Formula  Symmetry  System  observed  Method  Remark  Result
LuSc4N5  I4/m  -  -  PET-OMat-S (machine-learned potential)  -  elastic stiffness coefficient c44 154.1 GPa; ν_VRH 0.189; polycrystalline longitudinal sound velocity 8.064 km s⁻¹; transverse sound velocity vt of the polycrystalline aggregate 4.995 km s⁻¹; θD from elastic constants 717.7 K
SrCaGaTaO6  I-4  biaxial ε∥ = +3.6%, (001) plane  -  DFT (r2SCAN)  doubtful  harmonic mean of the directional hole effective masses 1.811 mₑ
Zr4MoC5  R-3m  +1.6% uniaxial deformation along [0001]  -  PET-OMAD-S (machine-learned potential)  -  volume 12.2 A^3/atom
Pd2Au3Ag2Si3  P2/m  -  -  DFT-PBEsol  -  D_calc 11.15 g cm⁻³; mean NN distance 2.538 Å; length of lattice vector a 6.202 Å; b-axis length 2.828 Å; unit-cell edge length c 9.837 Å; angle β between the conventional lattice vectors a and c 107.6 deg
ThAu2  P6/mmm  at 3 GPa  -  r2SCAN+SOC  -  average DOS within approximately ±0.2 eV of the Fermi level 0.526 states/eV per atom; mean Fermi velocity ⟨vF⟩ 5.082 10⁵ m/s
beta-Ge3N4  P63/m  +1.5% uniaxial strain along [1-100]  -  DFT-PBE  -  electron effective mass 0.21 mₑ
Pb5Si3C2  Cm  -  -  DFT (r2SCAN)  -  D_calc 8.026 g cm⁻³; mean NN distance 2.355 Å; length of lattice vector a 21.26 Å; b-axis length 3.246 Å; unit-cell edge length c 6.862 Å; angle β between the conventional lattice vectors a and c 90.41 deg
YGa2AlN4  P-42m  -  -  DFT-PBEsol  -  volume 12.6 A^3/atom
FePtNi6  P4/mmm  -  -  SevenNet-0 (machine-learned potential)  -  Hill shear modulus 57.38 GPa; Young's modulus (Voigt–Reuss–Hill average) 157.8 GPa; elastic stiffness coefficient c11 254.7 GPa; elastic stiffness coefficient c12 193.1 GPa; elastic stiffness coefficient c13 191.9 GPa; elastic stiffness coefficient c33 239.9 GPa
NbTaSe2Te2  P-6m2  pressure: 3 GPa  -  PW91  -  average DOS within approximately ±0.2 eV of the Fermi level 1.054 states/eV per atom
AlB3N4  Imm2  at 1.5 GPa  -  DFT (LDA)  doubtful  electron effective mass 0.64 mₑ
SrSi  Cmcm  -  -  LAK  -  average DOS within approximately ±0.2 eV of the Fermi level 0.270 states/eV per atom; mean Fermi velocity ⟨vF⟩ 3.861 10⁵ m/s
Ag2GeS3  Cc  -  -  r2SCAN+rVV10  -  harmonic mean of the directional hole effective masses 0.376 mₑ
Ga4TeSeS2  -  2D sheet, both in-plane lattice constants changed by +1%  -  DFT (LDA)  -  harmonic mean of the directional hole effective masses 0.198 mₑ; E_strained − E_unstrained 1.807 meV/atom; mean in-plane 2D stress (positive = tensile) 0.950 N/m
CSi9  Imm2  -  -  PET-OMat-S (machine-learned potential)  -  volume 18.0 A^3/atom
spinel Co2SiO4  -  biaxial ε∥ = +1.5%, (001) plane  unstrained Co2SiO4 (Pnma): ordered moment 3.35 μB (single crystal, for Co, 2.5 K, Co2 (4c) site, neutron diffraction)  DFT-PBE  -  spin polarization ratio near the Fermi energy -99.53 %; max. atomic spin moment ms 2.544 μB; E_strained − E_unstrained 4.181 meV/atom
BeHgZnTe3  Cm  -  -  MACE-MPA-0+D3(BJ) (machine-learned potential)  -  lowest zone-center optical phonon frequency (negative if imaginary) 33.84 cm-1
cubic SrTiO3  Pm-3m  -  highest zone-centre phonon 546.1 cm⁻¹ (cubic perovskite, single crystal, 300 K, FTIR reflectivity)  PET-OMAD-S (machine-learned potential)  without LO-TO splitting  highest optical phonon frequency at Γ 520 cm-1
Bi5SbSe4Te5  Cm  biaxial ε∥ = -1.2%, (001) plane  -  PBE+D3(BJ)  -  volume 30.6 A^3/atom
BiIn3Se2Te4  -  2D sheet  -  DFT (LDA)  -  computed VBM–CBM gap 0.54 eV
α-Zr  P63/mmc  -1% uniaxial deformation along [11-20]  -  DFT-PBE  -  lowest zone-center optical phonon frequency (negative if imaginary) 73.79 cm-1
TiW  Cmmm  biaxial ε∥ = -2%, (001) plane  -  EAM (force field)  -  volume 16.3 A^3/atom
ordered AlAs0.5Sb0.5  R3m  biaxial ε∥ = +0.75%, (0001) plane  -  DFT (LDA)  -  relative change in the (0001) interplanar spacing -0.411 %
Sc2Ni2N3Cl3  P-6m2  -  -  DFT (LDA)  -  max. atomic spin moment ms 0.805 μB
NbRu2Al  P4/mmm  +2.4% uniaxial deformation along [100]  -  DFT-PBE  -  average DOS within approximately ±0.2 eV of the Fermi level 0.325 states/eV per atom; E_strained − E_unstrained 7.116 meV/atom; axial stress under uniaxial loading (tensile positive) 6.518 GPa
SiGeP2O  P21  biaxial ε∥ = +1%, (010) plane  -  HSE06@PBE  -  computed VBM–CBM gap 2.07 eV
wurtzite CuCl  P63mc  +2% uniaxial strain along [1-100]  -  GFN1-xTB (tight binding)  -  lowest zone-center optical phonon frequency (negative if imaginary) 50.16 cm-1
Ta3SnO6  P63/mcm  -  -  DFT-PBE  doubtful  average DOS within approximately ±0.4 eV of the Fermi level 0.234 states/eV per atom
MgTaInC  P-6m2  -  -  SevenNet-l3i5 (machine-learned potential)  -  volume 16.8 A^3/atom
TiMoS2Se2  P3m1  -  -  vdW-DF-cx  doubtful  average DOS within approximately ±0.2 eV of the Fermi level 0.220 states/eV per atom
Ruddlesden–Popper KLaTiO4  -  biaxial ε∥ = -0.8%, (001) plane  unstrained KLaTiO4 (P4/nmm): band gap 4.09 eV (powder)  hybrid DFT (HSE06)  -  computed lowest direct bandgap 4.242 eV
ordered Sn0.5Ge0.5O2  Cmmm  biaxial ε∥ = -0.5%, (001) plane  -  PET-MAD-S 1.6 (machine-learned potential)  -  E_strained − E_unstrained 0.616 meV/atom; mean in-plane stress σ∥ (positive = tensile) -1.861 GPa